Compound & Space group & Case & experiment & Method & Remark & Result \\
\hline
Na$_2$ReO$_3$ (sodium rhenium oxide) & P6$_3$/mcm & (10$\bar{1}$2) facet & - & DFT-r2SCAN & - & surface formation energy 0.58 J/m² \\
CrSn$_7$O$_{16}$ (chromium tin oxide) & C2 & - & - & r2SCANh & the magnetic order is undecided & magnetic moment per atom 0.08 μB/atom \\
scheelite CaWO$_4$ & - & - & volume = 13.02 Å³/atom (298 K, diffraction) & r2SCAN+rVV10 & - & average volume per atom 12.8 Å3/atom \\
Li$_4$Pr$_3$Ge$_4$ (lithium praseodymium germanide) & Immm & (011) facet & - & DFT-r2SCAN & - & surface formation energy 1.05 J/m² \\
Hf$_4$NbC$_5$ (hafnium niobium carbide) & R$\bar{3}$m & single silicon impurity atom & - & DFT-r2SCAN & - & heat of solution of silicon on the carbon sublattice 2.75 eV; solution energy of Si on the C site at saturation 3.12 eV; Si_C defect relaxation volume ΔV$_{rel}$ 11.7 Å³ \\
Ag$_2$CdSnTe$_4$ (silver cadmium tin telluride) & I$\bar{4}$ & (123) facet & - & r2SCAN+rVV10 & may be polar & surface formation energy 0.46 J/m² \\
IrS$_2$ (iridium sulfide) & P$\bar{3}$m1 & (0001) facet & - & DFT-r2SCAN & - & WF 5.76 eV \\
SmSb3Se6 & P21/m & - & - & r2SCAN+rVV10 & - & bulk modulus 29 GPa \\
MgZn$_3$O$_4$ (magnesium zinc oxide) & Cm & (10$\bar{1}$) facet & - & DFT-r2SCAN & - & surface formation energy 1.22 J/m² \\
Ba$_{16}$Zr$_3$Ti$_{12}$MoO$_{48}$ & Cm & - & - & DFT-r2SCAN & - & average volume per atom 13.4 Å3/atom \\
AgBiS2 & R-3m & - & - & DFT-HSE06 & - & theoretical direct band gap 1.78 eV \\
ScInTe3 & Cmc21 & (010) surface & - & HSE06, as a correction to r2SCAN+rVV10 & - & ionization energy I from DFT-HSE06 5.32 eV; HSE06 electron affinity of the most stable surface 4.31 eV \\